Computed values

Zn$_{2}$N (R$\bar{3}$m) by DFT (r2SCAN) -> volume per atom 14.8 Å^3/atom
NiCoTe3 (Cmc21) by r²SCAN+rVV10 -> volume per atom 20.4 Å^3/atom
BiOSe$_{2}$ (P$\bar{1}$), spin-restricted by r²SCAN+rVV10 -> volume per atom 22.9 Å^3/atom
Mg$_{2}$O (Fd$\bar{3}$m) by DFT (r2SCAN) -> volume per atom 13.4 Å^3/atom
BiP2O6F (P21/c) by r²SCAN+rVV10 -> volume per atom 13.6 Å^3/atom
alumotantite (aluminum orthotantalate) by DFT (r2SCAN) -> volume per atom 10.0 Å^3/atom [measured: volume = 10.06 Å³/atom (diffraction)]
La$_{4}$AsO$_{2}$ (Cmcm) by r²SCAN+rVV10 -> volume per atom 22.2 Å^3/atom
Co2As2O7 (P3) by r²SCAN+U -> volume per atom 14.0 Å^3/atom [measured: Co2As2O7 (P-1): volume = 11.81 Å³/atom (295 K, diffraction)]